Simulation summary

ZrPdIn5 [P4/mmm]; r2SCAN; lattice parameter a 4.651 Å; lattice constant c 7.170 Å; crystallographic density D$_x$ 8.261 g/cm^3; mean nearest-neighbour distance 2.870 Å
ordered Zr$_{0.5}$Ti$_{0.5}$Se$_2$ [P2/m, monoclinic], -1% [010] uniaxial strain; rVV10; lattice parameter a 6.118 Å; lattice parameter b 3.670 Å; lattice constant c 6.438 Å; crystallographic density D$_x$ 5.226 g/cm^3; mean nearest-neighbour distance 2.624 Å; smallest first-neighbour distance of selenium 2.604 Å
InSiTe3 [P-31m], +2.4% biaxial strain in the (0001) plane; HSE06+D3; lattice parameter a 7.219 Å; lattice constant c 7.194 Å; crystallographic density D$_x$ 5.377 g/cm^3; mean nearest-neighbour distance 2.580 Å; smallest first-neighbour distance of tellurium 2.521 Å; distance from tellurium to the furthest atom in its first coordination sphere 2.521 Å
Mg$_2$C$_3$ [C2/m, monoclinic], (100) biaxial strain, ε = -1.5%; HSE06; lattice parameter a 4.852 Å; lattice parameter b 4.596 Å; lattice constant c 4.932 Å; crystallographic density D$_x$ 2.637 g/cm^3; mean nearest-neighbour distance 1.680 Å; smallest first-neighbour distance of carbon 1.317 Å [expt.: Mg2C3 (C2/m): a = 4.831, b = 4.7 Å (synchrotron powder X-ray diffraction, on the paper's own axes); unstrained Mg2C3 (β, monoclinic, C2/m): density = 2.58 g/cm³]
BaSr3O4 [Pm-3m], at 2 GPa; r2SCAN; lattice parameter a 5.239 Å; crystallographic density D$_x$ 5.359 g/cm^3; mean nearest-neighbour distance 2.620 Å; smallest first-neighbour distance of strontium 2.620 Å; distance from strontium to the furthest atom in its first coordination sphere 2.620 Å; volume change -2.141 %
ordered InP$_{0.6}$As$_{0.2}$Sb$_{0.2}$ [Cm, monoclinic]; r2SCAN; lattice parameter a 14.23 Å; lattice parameter b 4.295 Å; lattice constant c 10.53 Å; crystallographic density D$_x$ 5.125 g/cm^3; mean nearest-neighbour distance 2.596 Å; β (conventional cell) 119.5 °
AgCu2PS4 [Pmn21], -1.6% biaxial strain in the (001) plane; r2SCAN; lattice parameter a 7.511 Å; lattice parameter b 6.168 Å; lattice constant c 6.251 Å; crystallographic density D$_x$ 4.521 g/cm^3; mean nearest-neighbour distance 2.173 Å; smallest first-neighbour distance of phosphorus 2.069 Å [expt.: AgCu2PS4 (Pmn21): a = 7.632, b = 6.292, c = 6.176 Å (single crystal, 293 K, single-crystal X-ray diffraction, on the paper's own axes)]
Bi$_4$O$_7$ [P$\bar{1}$, triclinic]; r2SCAN; lattice parameter a 6.766 Å; lattice parameter b 7.005 Å; lattice constant c 7.817 Å; crystallographic density D$_x$ 9.158 g/cm^3; mean nearest-neighbour distance 2.131 Å; smallest first-neighbour distance of oxygen 2.061 Å [expt.: a = 6.725, b = 6.995, c = 7.796 Å (295 K, synchrotron and neutron powder diffraction, on the paper's own axes)]
CsRbLiRhBr$_6$ [P3m1, trigonal], (11$\bar{2}$0) biaxial strain, ε = +3%; r2SCAN; lattice parameter a 7.629 Å; lattice constant c 6.626 Å; crystallographic density D$_x$ 4.098 g/cm^3; mean nearest-neighbour distance 2.760 Å; smallest first-neighbour distance of lithium 2.715 Å; distance from lithium to the furthest atom in its first coordination sphere 2.765 Å
YScO$_3$ [Imma, orthorhombic]; HSE06; lattice parameter a 5.601 Å; lattice parameter b 8.108 Å; lattice constant c 5.488 Å; crystallographic density D$_x$ 4.847 g/cm^3; mean nearest-neighbour distance 2.106 Å; average nearest-neighbor distance around Sc (CN = 6) 2.094 Å [expt.: YScO3 (perovskite, Pnma): density = 4.931 g/cm³ (from unit-cell volume)]
BaHN [Cmcm, orthorhombic]; r2SCAN; lattice parameter a 5.613 Å; lattice parameter b 6.575 Å; lattice constant c 5.922 Å; crystallographic density D$_x$ 4.629 g/cm^3; mean nearest-neighbour distance 1.538 Å; average nearest-neighbor distance around Ba (CN = 10) 2.916 Å
Ca$_2$PdNiZn [Imm2, orthorhombic], under 10 GPa pressure; r2SCAN; lattice parameter a 4.066 Å; lattice parameter b 8.257 Å; lattice constant c 5.319 Å; crystallographic density D$_x$ 5.778 g/cm^3; mean nearest-neighbour distance 2.581 Å; smallest first-neighbour distance of palladium 2.539 Å
Ti$_2$Au$_2$NiCuZn$_2$ [P$\bar{4}$m2, tetragonal]; r2SCAN (remark: doubtful: the k-mesh, or the interpolation on it, may be too coarse); lattice parameter a 4.317 Å; lattice constant c 6.241 Å
ordered Ga$_{0.25}$Al$_{0.75}$N [P3m1, trigonal], under 20 GPa pressure; r2SCAN; lattice parameter a 3.045 Å; lattice constant c 9.779 Å; crystallographic density D$_x$ 4.371 g/cm^3; mean nearest-neighbour distance 1.848 Å; smallest first-neighbour distance of gallium 1.875 Å; distance from gallium to the furthest atom in its first coordination sphere 1.915 Å
Sc$_6$CoO$_{12}$ [R$\bar{3}$, rhombohedral]; r2SCAN; lattice parameter a 9.079 Å; lattice constant c 8.702 Å; crystallographic density D$_x$ 4.175 g/cm^3; mean nearest-neighbour distance 1.956 Å
rock-salt ScN [Fm$\bar{3}$m, cubic]; r2SCAN; lattice parameter a 4.498 Å; crystallographic density D$_x$ 4.304 g/cm^3; mean nearest-neighbour distance 2.249 Å; smallest first-neighbour distance of scandium 2.249 Å; distance from scandium to the furthest atom in its first coordination sphere 2.249 Å [expt.: a = 4.505 Å (NaCl type), density = 4.298 g/cm³ (X-ray)]